Within DFT (r2SCAN), Ag2TiF6 in P42/mnm is found to have a Bader volume averaged over Ag sites of 20.4 Å³, a Bader volume averaged over Ti sites of 6.5 Å³ and a Bader volume averaged over F sites of 15.0 Å³.

LaAgAu in Pmma was studied in DFT (r2SCAN), where its heat of formation equals -0.61 eV/atom.

Within r2SCAN+rVV10, C26H30N8O6S2 in P-1 is found to have an electron occupation of the 2p subshell per nitrogen atom of 3.9, an occupied N 2p band center relative to the valence band maximum of -5.47 eV, an electron occupation of the 3p subshell per sulfur atom of 1.4 and an occupied S 3p band center relative to the valence band maximum of -7.11 eV.

Within DFT (r2SCAN), HfNbSn in P4/nmm is found to have an unscreened Drude plasma frequency ħω_p of 4.04 eV, a minimum principal-axis bare plasma energy ħω_p,min of 2.97 eV, a lowest bulk plasmon energy of 17.05 eV, a solar absorptance of an opaque sample of 44 %, a VLT (10 nm film) of 23 % and a width of the photon-energy range with hyperbolic dispersion of 0.00 eV.

Within DFT (r2SCAN), CuAl in P4/mmm is found to have a mean atomic volume of 13.0 A^3/atom. When CuAl (C2/m) is measured, the volume is 14.03 Å³/atom (diffraction).

Within DFT (r2SCAN), SrZnCr2O8 in R-3 is found to have an electron occupation of the 3d subshell per zinc atom of 9.9, an occupied Zn 3d band center relative to the valence band maximum of -3.95 eV, an electron occupation of the 3d subshell per chromium atom of 3.9, an occupied Cr 3d band center relative to the valence band maximum of -3.71 eV, an electron occupation of the 2p subshell per oxygen atom of 4.8 and an occupied O 2p band center relative to the valence band maximum of -2.23 eV.

Within r2SCAN + SOC, K2LiLuSb2 in Ibam is found to have a spin splitting of the valence band of 0.00 meV, a linear-in-k valence-band spin-splitting parameter of 0.00 eV Å, an energy separation of the spin-split conduction bands of 0.00 meV and a spin-splitting parameter α of the conduction band of 0.00 eV Å.

Within DFT (r2SCAN), Y2CoIr4P3 in P-4m2 is found to have a magnitude of m_s(Co) with SOC of 1.66 μ_B.

LaMoO4 in Cmcm was studied in r2SCAN+U, where its hole mass along the a-axis equals 1.7 mₑ, its c-axis hole effective mass equals 4.2 mₑ and its m*_h,b equals 13 mₑ.

Cd2NiF6 in P42/mnm was studied in r2SCAN+U, where its minimum nickel–fluorine bond distance d_min equals 2.01 Å and its minimum cadmium–fluorine bond distance d_min equals 2.21 Å.

Within r2SCAN+rVV10 shifted to the HSE06 gap, CsScP2Se4S3 in C2 is found to have a refractive index in the long-wavelength limit of 2.34, a high-frequency relative permittivity of 5.46, a refractive index at 589 nm of 2.50, a long-wavelength refractive-index anisotropy of 0.113, a 589 nm birefringence of 0.176 and a photon energy hν at the 1 per micron onset of direct absorption of 2.62 eV.

olivine-type NaGdGeO4 was studied in DFT (r2SCAN), where its Bader volume averaged over Na sites equals 8.4 Å³, its Bader volume averaged over Gd sites equals 15.3 Å³, its Bader volume averaged over Ge sites equals 8.1 Å³ and its Bader volume averaged over O sites equals 17.0 Å³.

Within r2SCAN+rVV10, Sr2CaAl2Sb4 in C2/m is found to have an absorption cross section per unit volume of a small sphere in water from 400 to 700 nm of 6.9 μm²/μm³ and an absorption cross section per unit volume of a small sphere in water from 700 to 1350 nm of 1.3 μm²/μm³.

Within DFT (r2SCAN), Ti3Mn2RuSi3 in Amm2 is found to have a mean atomic volume of 13.2 A^3/atom.

Within hybrid DFT (HSE06), La2Cu2O2TeSe in P4mm is found to have a calculated minimum direct energy gap of 2.34 eV, a calculated E_g^SOC of 2.16 eV and a calculated smallest direct gap including spin–orbit coupling (SOC) of 2.16 eV.

Within r2SCAN+rVV10, Tl4Bi2S5 in Pnma is found to have a calculated minimum direct energy gap of 1.23 eV and a calculated E_g^SOC of 0.85 eV.